Compound & Symmetry & Case & experimental value & Method & Remark & Result \\
\hline
tetragonal BaZrO3 & I4/mcm & +4.5% shear, axes [100] and [001] & unstrained BaZrO3 (Pm-3m): band gap 5.02 eV (powder, diffuse reflectance) & DD-r²SCANH & - & calculated band gap 5.40 eV \\
orthorhombic Mo2IrAg2Pt3 & Pmm2 & in the Mo2IrCo2Pt3 lattice & - & r²SCAN & - & compression modulus 362 GPa \\
rhombohedral ordered InAs0.875Sb0.125 & R3 & - & - & MACE-MPA-0+D3(BJ) (machine-learned potential) & - & volume per atom 26.8 A^3/atom \\
orthorhombic HfSe & Cmcm & - & - & vdW-DF3-opt2 & - & electronic DOS in a window of about ±0.4 eV centered on the Fermi energy 0.334 states/eV per atom \\
Zn6S3SeTe2 & Cm & - & - & r²SCAN & doubtful: it includes the strain energy of another functional's geometry & ΔHf -0.76 eV atom⁻¹ \\
orthorhombic TiRuNi3Si3 & Amm2 & - & - & MACE-MPA-0 (machine-learned potential) & without LO-TO splitting & top zone-centre optical mode 392 cm-1 \\
trigonal Ga2Al4P5As & P3m1 & -1.5% (0001) biaxial strain & - & PBEsol & - & volume per atom 20.3 A^3/atom \\
hexagonal RbTlSc2Te4 & P-6m2 & - & - & WC & doubtful: it includes the strain energy of another functional's geometry & ΔHf -1.06 eV atom⁻¹ \\
monoclinic Y3Al3In2N8 & P2/m & in the Y3Sc3In2N8 lattice & - & PBEsol & - & directionally averaged hole effective mass (harmonic mean) 0.636 m_0 \\
orthorhombic Cu4InGaAl2S8 & Amm2 & under uniaxial strain of +1% in the [100] direction & - & PBE0-1/3 & - & calculated minimum direct band gap 3.314 eV \\
Sn2PtTe6 & P-3m1 & - & - & vdW-DF-C09 & - & electronic DOS in a window of about ±0.2 eV centered on the Fermi energy 0.525 states/eV per atom \\
orthorhombic Zn3STe2 & Imm2 & - & - & r²SCAN & - & directionally averaged hole effective mass (harmonic mean) 0.268 m_0 \\
MgCdCo2Ni2In2 & P-4m2 & - & - & LDA & - & electronic DOS in a window of about ±0.2 eV centered on the Fermi energy 0.546 states/eV per atom; largest atomic spin magnetic moment 0.000 Bohr magnetons; spin polarization ratio near the Fermi energy 3.48 % \\
WCoPt6 & Fmmm & - & - & PBEsol & - & volume per atom 14.5 A^3/atom \\
rhombohedral Sc4SeTe2 & R-3m & -0.5% (11-20) biaxial strain & - & PBEsol & - & out-of-plane strain ε⊥ for the (11-20) orientation 0.392 % \\
MnRuZn4 & Immm & - & - & PBEsol & not the ground state; without LO-TO splitting & top zone-centre optical mode 264 cm-1 \\